{"compound": "BaCdSbF", "space_group": "P4/nmm", "method": "r2SCAN+rVV10", "volume [Å³/atom]": 25.5, "experimental value": "volume 25.53 Å³/atom (200 K, diffraction)"}
{"compound": "WSe2(0001)/SrTiO3(100) interface", "method": "r2SCAN+rVV10", "work of separation [J/m²]": 0.500, "shortest distance across [Å]": 3.01, "interface dipole [eV]": -0.233}
{"compound": "SrTi0.5Hf0.5O3–LaScO3 heterointerface grown on SrTi0.5Hf0.5O3(001)", "method": "a dielectric-dependent hybrid with spin–orbit coupling", "remark": "this method failed a lab check: barrier for electrons", "electron barrier from the first layer into the second [eV]": 1.66}
{"compound": "Ca4Sb2O(001)/SnO2(100) interface, fit 2", "method": "r2SCAN+rVV10", "work of separation [J/m²]": 1.43, "shortest distance across [Å]": 2.13, "interface dipole [eV]": -2.48}
{"compound": "ZnGeAs2(110)/AlAs(110) interface", "method": "r2SCAN+rVV10", "work of separation [J/m²]": 1.77, "shortest distance across [Å]": 2.43, "interface dipole [eV]": 0.124}
{"compound": "Fm-3m HoTe(100) on Pmc21 ScAlN2(010) [wurtzite (10-10)]", "method": "r2SCAN+rVV10", "shortest distance across [Å]": 2.23, "interface dipole [eV]": 1.64}
{"compound": "P-4m2 AlGaAs2(001) [zincblende (100)] on I41/a BaWO4(001)", "method": "r2SCAN+rVV10 with HSE06 band edges", "valence offset (film less substrate) [eV]": 4.36, "conduction offset (film less substrate) [eV]": -0.105}
{"compound": "Pm-3m ScPt3(111) on R-3m GeSb2Te4(0001)", "method": "r2SCAN+rVV10", "shortest distance across [Å]": 2.59, "interface dipole [eV]": 0.540}
{"compound": "Im-3m Li(110) on P-3m1 Ta2C(01-11)", "method": "r2SCAN+rVV10", "work of separation [J/m²]": 2.13, "shortest distance across [Å]": 2.08, "contact potential [eV]": -1.33}
{"compound": "Pd(111)/β-gallia-structured Ga2O3(100) interface", "method": "r2SCAN+rVV10 with HSE06 band edges", "electron barrier [eV]": 1.07, "experimental value": "Pd on Ga2O3 (β): Schottky barrier for electrons 1.29 eV (single crystal, (010) face, 300 K, I-V)"}
{"compound": "NaLuS2(10-14) on a CuGaSe2(110) substrate, fit 3", "method": "r2SCAN+rVV10 with HSE06 band edges", "valence offset (film less substrate) [eV]": -1.59, "conduction offset (film less substrate) [eV]": 0.290}
{"compound": "Co2MnAl(110)/YAg(110) interface", "method": "r2SCAN+rVV10", "work of separation [J/m²]": 2.89, "shortest distance across [Å]": 2.42, "contact potential [eV]": 1.24}
{"compound": "Pnma Ca2Si(100) on Fm-3m MgO(100)", "method": "r2SCAN+rVV10", "work of separation [J/m²]": 0.512, "shortest distance across [Å]": 2.37, "interface dipole [eV]": 0.526}
{"compound": "Mg(0001)/CoS2(100) interface", "method": "r2SCAN+rVV10", "work of separation [J/m²]": 1.23, "shortest distance across [Å]": 2.37, "contact potential [eV]": -0.896}
{"compound": "Bi2Se3(0001)/AgInSe2(110) interface", "method": "r2SCAN+rVV10", "work of separation [J/m²]": 0.207, "shortest distance across [Å]": 3.28, "interface dipole [eV]": -0.0673}
{"compound": "Pb0.5Sr0.5SnO3–SrSnO3 heterointerface grown on Pb0.5Sr0.5SnO3(001)", "method": "a dielectric-dependent hybrid with spin–orbit coupling", "remark": "this method failed a lab check: barrier for electrons", "electron barrier from the first layer into the second [eV]": -0.128}
{"compound": "ScAl3(110)/β-W(110) interface", "method": "r2SCAN+rVV10", "work of separation [J/m²]": 4.16, "shortest distance across [Å]": 2.59, "contact potential [eV]": -0.641}
{"compound": "Xe(100) on a CaH2(100) substrate", "method": "r2SCAN+rVV10 with HSE06 band edges", "valence offset (film less substrate) [eV]": -2.22, "conduction offset (film less substrate) [eV]": 0.622}
{"compound": "Fm-3m Ir(110) on Ia-3 La2O3(110)", "method": "r2SCAN+rVV10 with HSE06 band edges", "remark": "this method failed a lab check: a barrier's change between two metals on one substrate", "electron barrier [eV]": 2.02, "hole barrier [eV]": 2.89}
{"compound": "Pm-3m HoRh(111) on I41/amd Mg2NF(100), fit 2", "method": "r2SCAN+rVV10", "shortest distance across [Å]": 2.09, "interface dipole [eV]": 1.55}
{"compound": "La2Pd2O5(110)/WSe2(0001) interface, fit 2", "method": "r2SCAN+rVV10", "work of separation [J/m²]": 0.600, "shortest distance across [Å]": 2.86, "interface dipole [eV]": -0.761}
{"compound": "ZrN(100)/VP(10-10) interface", "method": "r2SCAN+rVV10", "work of separation [J/m²]": 2.25, "shortest distance across [Å]": 2.62, "contact potential [eV]": -2.80}
{"compound": "MgAs4(100) on a HfS2(0001) substrate", "method": "r2SCAN+rVV10 with HSE06 band edges", "valence offset (film less substrate) [eV]": 1.15, "conduction offset (film less substrate) [eV]": 0.711}
{"compound": "R-3m CdCN2(01-12) on Cmc21 Zn2PN3(100)", "method": "r2SCAN+rVV10", "work of separation [J/m²]": 0.927, "shortest distance across [Å]": 2.06, "interface dipole [eV]": -0.270}